Simulation summary

SCAN predicts that Sc substituting for Zr in cubic BaZrO3 (Pm-3m) (1 in 8) has a theoretical widest gap near the Fermi level of 3.748 eV and a theoretical gap between filled and empty levels of 0.000 eV. Experimentally, undoped BaZrO3 (Pm-3m) has a band gap of 5.1 eV (powder, UV-vis diffuse reflectance). GGA-PBE predicts that ordered Sn0.125Si0.375Ge0.5 (P3m1) has a lattice constant a of 4.057 Å and a lattice constant c of 26.80 Å. DFT-LDA gives the (11-20) surface of W2Ag (P-3m1) (11.6 Å film) (remark: doubtful: it includes the strain energy of another functional's geometry) a surface energy of 2.8 J/m2. r²SCAN gives corundum-type indium oxide (0001) (slab thickness = 7.3 Å) an ionization energy of 6.7 eV. Experimentally, In2O3 (Ia-3) has an ionisation energy of 8.15 eV. GGA-PBE gives ordered Li2Se0.25S0.75 (Pm-3m) a lattice constant a of 5.782 Å. HSE gives a 2D sheet of BiSbS2I2 (Pmc2_1) (layer count 1) a theoretical band gap of 2.4 eV. DFT-LDA gives VCoSi (F-43m) (remark: doubtful) a mean electronic relative permittivity of 29.17. GGA-PBE predicts that Li3Al2 (0001) (R-3m) (slab thickness = 4.7 Å) has a work function of 2.8 eV.